DFT results

formula	symmetry	system	functional	remark	result	experiment
Mo$_3$B$_2$	P4/mbm	neutral missing Mo atom (6-fold site), molybdenum-rich, 30 atoms/cell	PET-OMAD-S (machine-learned potential)	-	energy of formation 2.80 eV	-
1T-HfSe$_2$	P-3m1	two-dimensional (2D) nanosheet, thickness 1 layer	rev-vdW-DF2	-	calculated direct gap E$_g$,dir 1.416 eV	bulk HfSe2 (1T, P-3m1): smallest direct gap 2.02 eV (reflectivity)
Al$_4$Ga$_2$AsPSb$_4$	P3m1	-	PET-OMat-S+D3(BJ) (machine-learned potential)	-	VRH shear modulus G 31.37 GPa; aggregate Young's modulus Y (VRH) 79.83 GPa; elastic tensor component C$_{11}$ 106.1 GPa; elastic tensor component C$_{12}$ 38.31 GPa; elastic tensor component C$_{13}$ 30.11 GPa; elastic tensor component C$_{33}$ 117.0 GPa	-
RuAl2	P-3m1	(10-10) surface, 19.8 Å film	r2SCAN	-	calculated band-gap energy 0.00 eV	bulk RuAl2 (Fddd): band gap 0.3 eV (polycrystal, 95% dense, Arrhenius fit of resistivity above 500 K)
ordered Sn$_{0.5}$Ge$_{0.5}$S$_{0.25}$Se$_{0.75}$	Pm	neutral missing Se atom (site 3 of 6), 32-atom supercell, referenced to the pure elements	LDA	-	energy of formation 2.36 eV	-
K2PtH4	I4/mmm	(100) surface, 11.3 Å film	HSE06@PBE	-	electron affinity 2.10 eV	-
3C-GaP	-	neutral missing P atom, 32 atoms/cell	SCAN	doubtful	net spin magnetic moment per cell 0.262 μ_B; maximum local spin moment 0.017 μ_B	-
ordered Al$_{0.25}$In$_{0.25}$Ga$_{0.5}$P	I-42m	neutral antisite Ga on the In sublattice, 32 atoms/cell	HSE06@PBE	-	calculated maximum gap around the Fermi energy 2.288 eV; calculated electronic gap between occupied and empty levels 2.288 eV	-
Al$_6$NbHf	C2/m	(010) surface plane, 3.9 Å thick	PBE	-	electronic density of states near the Fermi level (within about 0.2 eV) 0.719 states/eV per atom	-
α-quartz GeO$_2$	-	(0001) surface plane, 5.7 Å thick	HSEsol	-	ionization potential (IP) 9.36 eV	-
zinc-blende BP	-	(110) surface plane, 8.0 Å thick	PBE	-	ionization potential (IP) 5.68 eV	-
K2GeF6	P-3	-	vdW-DF-cx	-	calculated maximum gap around the Fermi energy 6.200 eV; calculated electronic gap between occupied and empty levels 6.200 eV	-